Relaxed structures from a DFT study of β-Ga2O3 (C2/m) with Ta on 4.17% of the Ga sites (1.6×10²¹ cm⁻³); periodic array of neutral dopants, site beside 6 O, at the undoped r2SCAN lattice

They can include metastable forms, forms that only their symmetry keeps from distorting, and reference structures, such as a clean host or a free molecule. Many lattices were held, and may come from another functional.

A doped cell (23 Ga, 36 O and 1 Ta atoms, net moment 1 μB), relaxed in r2SCAN on the undoped crystal's lattice:
60
Lattice="4.7396 4.5596 5.6432 -4.7396 4.5596 -5.6432 -7.5168 4.5596 5.6385" pbc="T T T"
Ga -4.02 4.576 -3.961
O -3.558 4.582 -2.174
Ga -6.831 7.599 -1.637
O -5.789 6.104 -1.334
Ga -3.914 6.034 -0.899
O -2.011 3.04 -0.34
O -1.996 6.052 -0.3
O -8.181 7.599 -0.347
O -10.251 9.131 0.308
O -4.066 4.546 0.393
O -4.085 7.599 0.438
Ga -8.395 6.076 1.022
Ga -8.395 9.122 1.022
Ga -2.141 1.55 1.075
Ga -2.141 4.53 1.075
Ga -2.171 7.599 1.091
O -0.204 1.632 1.428
O -0.204 4.447 1.428
O -6.491 6.046 1.394
O -0.257 7.599 1.39
O -6.491 9.153 1.394
Ga -5.514 7.599 1.628
Ga -5.417 4.565 1.662
Ga 0.719 6.063 1.682
Ta 1.15 3.04 1.805
O -2.544 3.04 2.232
O -2.475 6.055 2.222
O -8.752 7.599 2.194
O -2.475 9.144 2.222
O -8.909 10.736 2.154
O -4.914 4.535 3.416
O -4.938 7.599 3.359
O -4.914 10.663 3.416
O 1.182 6.057 3.469
O 1.297 3.04 3.675
Ga -8.275 10.647 3.93
Ga -2.027 6.064 3.992
Ga -8.219 7.599 3.961
Ga -2.027 9.134 3.992
O -7.231 6.055 4.199
O -7.231 9.143 4.199
O -7.248 12.159 4.186
O -1.049 4.535 4.309
O -1.06 7.599 4.314
Ga -5.297 6.059 4.483
Ga -5.297 9.14 4.483
Ga 0.855 7.599 4.596
Ga -5.346 12.159 4.587
Ga 0.826 4.605 4.744
O 2.743 4.587 5.343
O -3.4 6.066 5.265
O -3.4 9.133 5.265
O -5.401 7.599 5.788
O 0.674 6.093 6.036
O -5.511 10.627 5.952
Ga -3.484 7.599 6.554
O -1.675 7.599 7.042
Ga -0.678 6.074 7.305
O -4.17 9.022 7.797
Ga -3.536 9.111 9.573
